First-principles data

## In1 N4 Sc3 (C2/c, No. 15)
r2SCAN results
remark: doubtful: it includes the strain energy of another functional's geometry
energy relative to the ordered Fmmm structure: -6.219 meV atom⁻¹

## As1 Ga4 P3 (Amm2, No. 38)
PBE results
orientationally averaged effective hole mass (harmonic average): 0.193 m₀

## N8 Sc7 Y1 (C2/m, No. 12)
PBE results
average of the 6 shortest interatomic distances from the Y site: 2.357 Å

## Ag2 Cd1 Li1 (Fm3̄m, No. 225)
PBEsol+D3(BJ) results
average DOS within approximately ±0.2 eV of the Fermi level: 0.318 states/eV per atom
average band velocity magnitude at E_F: 11.38 10⁵ m/s

## delafossite InAgO2 (R-3m)
r2SCAN results
D_calc: 7.138 g/cm³
average nearest-neighbor distance ⟨d_NN⟩: 2.108 Å
a: 3.290 Å
lattice parameter c: 18.96 Å
average of the 6 shortest interatomic distances from the In site: 2.184 Å
expt.: a = 3.276, c = 18.875 Å (3-layer polytype, powder X-ray diffraction)

## Al1 Cu1 O8 W2 (C2/c, No. 15)
PET-OMat-S (machine-learned potential) results
volume per atom: 10.9 Å3/atom

## Bi1 Na1 S2 (R3̄m, No. 166)
SevenNet-l3i5 (machine-learned potential) results
volume per atom: 24.4 Å3/atom

## Hf1 O4 Zr1 (P4̄m2, No. 115), -2% biaxial strain in the (001) plane
PBE results
theoretical electronic band gap: 4.52 eV

## Al3 Ga1 In2 N6 (Cm, No. 8), +0.8% uniaxial strain along [010]
PBEsol results
a: 11.90 Å
b lattice parameter: 3.275 Å
lattice parameter c: 7.784 Å
D_calc: 5.262 g/cm³
average nearest-neighbor distance ⟨d_NN⟩: 1.942 Å
smallest first-neighbour distance of indium: 2.087 Å

## gamma-Fe
PBE results
remark: not the ground state
Debye temperature Θ_D from the average sound velocity: 600.8 K
expt.: Fe (Im-3m): Debye temperature 470 K (compiled low-temperature limit)

## tetragonal GeO₂
rigid-ion Morse (force field) results
volume per atom: 9.4 Å3/atom
expt.: volume 9.26 Å³/atom (diffraction)

## Ga1 In3 Sb4 (P4̄3m, No. 215)
revPBE+D3 results
compression modulus: 45 GPa

## Al3 Ni1 Ru3 (Cm, No. 8)
PET-OMat-S (machine-learned potential) results
G_VRH: 89.92 GPa
VRH-averaged elastic modulus E: 233.5 GPa

## Pb2Ge2Se3Te (Pm)
LDA results
remark: doubtful: the gap is so narrow that the bands may be inverted
orientationally averaged effective hole mass (harmonic average): 0.263 m₀

## Ge2 Hf1 O8 Si1 (Pmmm, No. 47)
SevenNet-l3i5 (machine-learned potential) results
enthalpy of formation: -2.20 eV per atom

## Al3 As2 P1 (Imm2, No. 44)
GFN1-xTB (tight binding) results
G_VRH: 31.76 GPa
VRH-averaged elastic modulus E: 82.51 GPa
isotropic Poisson ratio (VRH): 0.299
empirically predicted hardness H_V: 4.796 GPa
longitudinal acoustic velocity (polycrystalline average): 5.733 km/s
shear sound speed (polycrystalline): 3.070 km/s

## Sc1 Si2 V1 (Pmc2₁, No. 26), +4.5% uniaxial strain along [001], other dimensions held
PBEsol results
average DOS within approximately ±0.2 eV of the Fermi level: 0.437 states/eV per atom
energy difference ΔE with respect to the unstrained lattice: 17.14 meV atom⁻¹
uniaxial stress σ (positive in tension): 7.832 GPa

## Hf1 O6 Sn1 Zn2 (R3, No. 146), +0.8% biaxial strain in the (11-20) plane
PBEsol results
volume per atom: 11.5 Å3/atom

## Fe4 Mg1 Pb1 (P6̄m2, No. 187), at 10 GPa
PBEsol results
volume per atom: 13.3 Å3/atom

## Co1 Fe2 Ni1 (P2/m, No. 10), -2.4% biaxial strain in the (100) plane
EAM (force field) results
energy difference ΔE with respect to the unstrained lattice: 14.77 meV atom⁻¹
half-trace of the in-plane stress tensor (compression negative): -8.990 GPa

## Co1 Ge1 Ir1 Si1 (P2₁, No. 4), +0.75% uniaxial strain along [100]
LAK results
theoretical electronic band gap: 0.00 eV

## Ge2 Hf1 Si2 Ti1 (F222, No. 22), -2% uniaxial strain along [100]
PBEsol results
longest Ge bond length in the first coordination shell: 2.899 Å
strain averaged over the two transverse directions: 0.385 %

## B1 Ga1 P2 (P3m1, No. 156), -0.5% biaxial strain in the (0001) plane
PBEsol results
energy difference ΔE with respect to the unstrained lattice: 0.666 meV atom⁻¹
half-trace of the in-plane stress tensor (compression negative): -1.348 GPa

## NbMo2 (P-3m1), +1.2% biaxial strain in the (0001) plane
WC results
theoretical electronic band gap: 0.00 eV